Calculated properties

compound & symmetry & measured & theory & remark & formation energy per atom [eV per atom] \\
\hline
CrF$_3$ & R$\bar{3}$c, No. 167 & formation enthalpy -1159 kJ/mol, or -3.003 eV/atom (298 K) & PBE+D3 & D3 may have made this false & -2.65 \\
Ag$_2$GeS$_3$ & Cmc2$_1$, No. 36 & formation enthalpy -198 kJ/mol (298 K, EMF) & DFT-r2SCAN & - & -0.29 \\
K$_6$Yb$_3$P$_5$S$_{20}$ & C2/c, No. 15 & - & r²SCAN+D3 & - & -1.17 \\
antifluorite K$_2$Te & - & - & BLYP & - & -1.17 \\
Sb5O7I & P21/c & - & DFT-HSE06 & - & -1.19 \\
rock-salt PbSe & - & formation enthalpy -24.6 kcal/mol (298 K) & DFT-PBEsol & - & -0.53 \\
rhombohedral Sb$_2$Te$_3$ & R$\bar{3}$m, No. 166 & formation enthalpy -56.5 kJ/mol (rhombohedral, 298 K) & DFT-r2SCAN & - & -0.13 \\
K$_2$PdSe$_{10}$ & Pbam, No. 55 & - & DFT-PBEsol & - & -0.38 \\
HfRh & Pm$\bar{3}$m, No. 221 & formation enthalpy -191.6 kJ/mol (experimental value quoted from Topor and Kleppa) & DFT-HSE06 & - & -0.98 \\
AgPd(IO$_3$)$_3$ & P$\bar{1}$, No. 2 & - & revPBE+D3 & - & -0.21 \\
ScNi$_2$ & Fd$\bar{3}$m, No. 227 & formation enthalpy -129 kJ/mol (give or take 0.024, by direct synthesis calorimetry) & DFT-PBEsol & - & -0.54 \\
L12 Cu$_3$Au & - & formation enthalpy -26.8 kJ/mol, or -0.0694 eV/atom (L12) & DFT-PBE & - & -0.04 \\
EuF$_3$ & Pnma, No. 62 & formation enthalpy -1584 kJ/mol, or -4.104 eV/atom & r²SCAN+rVV10 & - & -4.06 \\
KGaSnSe$_4$ & I222, No. 23 & - & DFT-PBEsol & - & -0.67 \\
Cs$_2$Hg$_6$S$_7$ & P4$_2$nm, No. 102 & - & HSE06+D3 & - & -0.56 \\
AlB2-type LuB$_2$ & P6/mmm, No. 191 & - & rev-vdW-DF2 & - & -0.73 \\
CaSi$_2$B$_2$O$_8$ & Pnma, No. 62 & - & r²SCAN+D4 & - & -3.02 \\
Ba2GdInSe5 & Cmc21 & - & PBE+D3 & - & -1.68 \\
CoP2 & P21/c & - & AM05 & - & -0.67 \\
Nowotny–Juza LiCdP & - & - & vdW-DF-cx & - & -0.46 \\
perovskite KMgF$_3$ & - & - & vdW-DF2 & - & -3.64 \\
columbite-type CaNb$_2$O$_6$ & - & formation enthalpy -2664 kJ/mol (powder, 298.15 K) & DFT-r2SCAN & - & -3.13 \\
half-Heusler HoNiSb & - & - & BEEF-vdW & - & -0.87 \\
K$_2$Ce(PO$_4$)$_2$ & I4$_1$/amd, No. 141 & - & HSE06+D3 & - & -2.73 \\